| formula | space group | system | method | remark | result | observed |
|---|---|---|---|---|---|---|
| SnTi₅N₆ | C2/m | +4.5% equibiaxial strain in (001), other strain components zero | r2SCAN meta-GGA | - | density of states within about 0.4 eV of the Fermi energy 0.541 states/eV per atom | - |
| lithium chromium titanate | Imma | +2.4% equibiaxial strain in (010), other strain components zero | rigid-ion Morse (force field) | - | elastic strain energy 11.90 meV per atom; mean biaxial stress (tension positive) 7.030 GPa | - |
| HgZnCl4 | - | sheet, +1.5% uniaxial strain in its plane, at right angles to a shortest lattice vector | revPBE | - | calculated direct gap E_g,dir 2.591 eV | - |
| Si₃GeSn₂ | Imm2 | +1.6% strain along the [001] axis, no transverse cell relaxation | SCAN | - | density of states within about 0.2 eV of the Fermi energy 0.052 states/eV per atom; elastic strain energy 2.352 meV per atom; axial stress under uniaxial loading (tensile positive) 1.807 GPa | - |
| ordered In₀.₂₅Ga₀.₇₅Se₀.₆₂₅S₀.₃₇₅ | P3m1 | - | r²SCAN+D3(BJ) | - | electron effective mass m* 0.17 m_0 | - |
| ordered Sb₂S₁.₅Se₁.₅ | - | two-dimensional structure | DFT-LDA | - | electron affinity (EA) 5.42 eV | - |
| Al₃Cu₂ | P3̄m1 | (0001) biaxial strain, ε = -1.6% | DFT-LDA | - | density of states within about 0.2 eV of the Fermi energy 0.237 states/eV per atom; elastic strain energy 6.499 meV per atom; mean biaxial stress (tension positive) -4.790 GPa | - |
| Al₂MnMoHf₂ | Amm2 | - | DFT (PBE) | - | density of states within about 0.4 eV of the Fermi energy 0.833 states/eV per atom; spin polarization near the Fermi level -3.24 %; maximum site-projected spin moment 2.481 μB | - |
| AlYSc₄N₆ | C2/m | - | SevenNet-l3i5 (machine-learned potential) | - | lowest zone-center optical phonon frequency (negative if imaginary) -67.79 1/cm | - |
| GaIn₅N₅Sb | P3m1 | - | PET-MAD-S 1.6 (machine-learned potential) | without LO-TO splitting | highest Γ-point phonon frequency 664 1/cm | - |
| VW₃S₇Se | P3m1 | - | PBE+D3(BJ) | - | heat of formation -0.90 eV/atom | - |
| ordered Mg₀.₅Zn₀.₅O | P4/mmm | uniaxial strain ε = -1.5% along [100] | GW (G₀W₀@PBE) | - | calculated direct gap E_g,dir 4.614 eV | Mg0.5Zn0.5O (alloy, P63mc): band gap 4.5 eV (film) |
| InSc₂YN₄ | I4̄m2 | (110) biaxial strain, ε = +2.4% | PET-OMat-S (machine-learned potential) | - | volume per atom 13.2 Å³ per atom | - |
| ordered Si₀.₅Ge₂.₅N₄ | I4̄ | - | DFT (PBEsol) | without LO-TO splitting | highest Γ-point phonon frequency 865 1/cm | - |
| Ti6Co3Al7 | Pmm2 | at 15 GPa | MACE-MPA-0 (machine-learned potential) | - | volume per atom 13.4 Å³ per atom | - |
| ordered In₀.₅Al₀.₅N | P3m1 | - | DFT (PBEsol) | - | calculated electronic band gap 0.93 eV | In0.5Al0.5N (alloy, wurtzite, P63mc): optical gap 2.56 eV (film, sputtered on sapphire, degenerate n-type 10^20-10^21 cm-3, Burstein-Moss shifted) |
| CuRh | P6̄m2 | - | DFT (PBEsol) | - | density of states within about 0.2 eV of the Fermi energy 1.383 states/eV per atom; mean Fermi speed 2.678 10⁵ m/s; spin polarization near the Fermi level -6.81 %; maximum site-projected spin moment 0.149 μB | - |
| Sn₄IrLa₂ | Amm2 | (010) biaxial strain, ε = +3% | SCAN | - | density of states within about 0.2 eV of the Fermi energy 0.479 states/eV per atom | - |
| Hf₂PbBaO₆ | Pmm2 | - | DFT (PBE) | doubtful | hole effective mass (harmonic mean over directions) 1.492 m_0 | - |
| ordered Ta₀.₅Nb₀.₅Al₅ | P312 | (0001) biaxial strain, ε = +0.75% | PET-OMAD-S (machine-learned potential) | - | volume per atom 16.1 Å³ per atom | - |
| WTi | Cmmm | (001) biaxial strain, ε = +2% | revPBE | - | calculated electronic band gap 0.00 eV | - |
| ordered AlP₀.₈As₀.₂ | I4̄ | - | PET-OMAD-S (machine-learned potential) | - | heat of formation -0.54 eV/atom | - |
| W6Mo | Fmmm | - | PET-OMat-S (machine-learned potential) | without LO-TO splitting | highest Γ-point phonon frequency 232 1/cm | - |
| Ga₂NAs | C2/m | - | DFT (PBEsol) | - | calculated electronic band gap 0.00 eV | - |